orthorhombic Ba₃SrSbBr₅ in Imm2 was studied in PBEsol (remark: doubtful: two programs disagree under PBEsol), where its volume per atom equals 38.9 Å³/atom. Within r²SCAN, orthorhombic TiMo₂Ni₉ in Fmmm is found to have a volume per atom of 11.5 Å³/atom. Within LDA, tetragonal ordered Zr₂As₀.₇₅P₀.₂₅ in I4mm is found to have a N(E) within ~0.4 eV of E_F of 0.613 states/eV per atom. Within r2SCAN+SOC, tetragonal RbAgSe in P4/nmm is found to have a volume per atom of 28.3 Å³/atom. trigonal In₂NAs in P3m1 (under biaxial strain of -3% in the (101̄0) plane) was studied in HSE06, where its N(E) within ~0.2 eV of E_F equals 0.085 states/eV per atom. Within PBEsol, rhombohedral Sc₂MoGa₃ in R3̄m is found to have a volume per atom of 17.2 Å³/atom. orthorhombic Hf₂Sn in Fmmm was studied in HSE06, where its N(E) within ~0.4 eV of E_F equals 0.391 states/eV per atom and its highest zone-center phonon frequency of the computed cell equals 182.1 cm-1. Rb2CdF4 in I4/mmm was studied in PBEsol, where its minimum optical phonon frequency ω_min at the Γ point (imaginary modes negative) equals 45.72 cm-1. tetragonal BaZrN₂ in I4̄2d was studied in SevenNet-0+D3(BJ) (machine-learned potential) (remark: without LO-TO splitting), where its highest Γ-point phonon frequency equals 776 cm-1. Within HSE06, HfZnIn2 in P4/mmm is found to have a bulk modulus B_0 of 93 GPa. beta-cristobalite SiO2 in I-42d (+2.4% shear strain between [110] and [001]) was studied in MS-B86bl, where its calculated E_g (direct) equals 6.394 eV. In the lab, unstrained SiO2 (P42/mnm) shows an optical gap of 8.75 eV (single crystal, 290 K, optical absorption threshold). Within PBEsol, ScZrV2Bi2 in I4mm is found to have an enthalpy of formation of -0.19 eV atom⁻¹. Within r²SCAN, Pb2SnGeP4 in I-4 is found to have a minimum optical phonon frequency ω_min at the Γ point (imaginary modes negative) of 42.36 cm-1. LiSnAs in R-3m was studied in SevenNet-0 (machine-learned potential), where its Voigt–Reuss–Hill shear modulus equals 14.20 GPa, its isotropic Young's modulus in the Voigt–Reuss–Hill (VRH) scheme equals 37.22 GPa, its elastic stiffness coefficient c11 equals 60.07 GPa, its elastic stiffness coefficient c12 equals 29.46 GPa, its elastic stiffness coefficient c13 equals 19.31 GPa and its elastic stiffness coefficient c33 equals 44.79 GPa. Within mBEEF, orthorhombic Au₂HgSiSe₂Te₂ in Fmm2 is found to have an enthalpy of formation of -0.14 eV atom⁻¹. tetragonal Ti₃Al (trititanium aluminide) in I4/mmm was studied in PBEsol, where its N(E) within ~0.2 eV of E_F equals 1.042 states/eV per atom, its Fermi velocity averaged over the Fermi surface equals 2.151 10⁵ m/s, its polarization-averaged intraband plasma energy equals 3.364 eV, its in-plane Drude plasma frequency equals 3.775 eV, its bulk resistivity × MFP, directional mean equals 12.21 10⁻¹⁶ Ω m² and its resistivity–mean free path product in the basal plane equals 9.645 10⁻¹⁶ Ω m². Within PET-MAD-S 1.6 (machine-learned potential), trigonal CaMg₂P₂O₈ in P3̄ (remark: without LO-TO splitting) is found to have a highest Γ-point phonon frequency of 1180 cm-1. Within WC, orthorhombic Cs₄Na₂Li₂TeSe₃ in Fmm2 (at 3 GPa) is found to have a volume per atom of 28.8 Å³/atom. trigonal BaZnO₂ (barium zincate) in P3₁21 ([0001] axis strained uniaxially by -2.4%) was studied in EV93, where its direction-averaged optical dielectric constant equals 3.972, its long-wavelength refractive index n_∞ averaged over polarisation directions equals 1.993 and its birefringence n_∥ − n_⊥ relative to the optic axis equals 0.003. AgInTe2O8 in C2/m (+3% biaxial strain in the (001) plane, other dimensions held) was studied in HSE06, where its minimum optical phonon frequency ω_min at the Γ point (imaginary modes negative) equals 32.64 cm-1. monoclinic TiSnSe₄ in C2/m (under biaxial strain of +1.2% in the (100) plane) was studied in HSE06+D3(BJ), where its volume per atom equals 23.1 Å³/atom. cubic SrYAl₄ in F4̄3m (under biaxial strain of -0.5% in the (110) plane) was studied in PBEsol, where its minimum optical phonon frequency ω_min at the Γ point (imaginary modes negative) equals 139.5 cm-1. Within RS-DDH, GaAl3BAs5 in R3m is found to have a calculated E_g (direct) of 0.760 eV. orthorhombic In₂Ga₄AlP₇ in Imm2 was studied in optB88-vdW (remark: doubtful: it includes the strain energy of another functional's geometry), where its enthalpy of formation equals -0.40 eV atom⁻¹. Cd5ZnS4Se2 in Pmm2 was studied in HSE06, where its calculated E_g (direct) equals 1.915 eV. ZrTi3Sb2P2 in P3m1 was studied in PBEsol, where its elastic stiffness coefficient c33 equals 201.3 GPa, its elastic stiffness coefficient c44 equals 123.0 GPa, its isotropic Poisson ratio (VRH) equals 0.250, its polycrystalline longitudinal sound velocity equals 6.048 km/s, its polycrystalline transverse sound velocity equals 3.492 km/s and its θ_D from elastic constants equals 438.5 K. rhombohedral Ag₃TaSSe₃ in R3m (-2.25% biaxial (0001) strain at constant perpendicular cell length) was studied in rev-vdW-DF2, where its energy difference ΔE with respect to the unstrained lattice equals 4.344 meV per atom and its average in-plane stress (σ_xx + σ_yy)/2 (tensile > 0) equals -1.093 GPa. hexagonal LaRhP in P6̄m2 was studied in r2SCAN-L, where its volume per atom equals 20.8 Å³/atom. tetragonal MoAgZn₂ in P4/mmm was studied in PBEsol, where its volume per atom equals 14.7 Å³/atom. MgRh2NiC in P4/mmm (-0.8% biaxial strain in the (110) plane) was studied in HSE06, where its volume per atom equals 12.0 Å³/atom. RbTaF6 in Fm-3m (-1% uniaxial strain along [001]) was studied in PBEsol, where its energy difference ΔE with respect to the unstrained lattice equals 0.291 meV per atom and its uniaxial stress (tension positive) equals -0.375 GPa. monoclinic BaSrBiSbO₆ in Cm was studied in HSE06, where its highest zone-center phonon frequency of the computed cell equals 695.4 cm-1.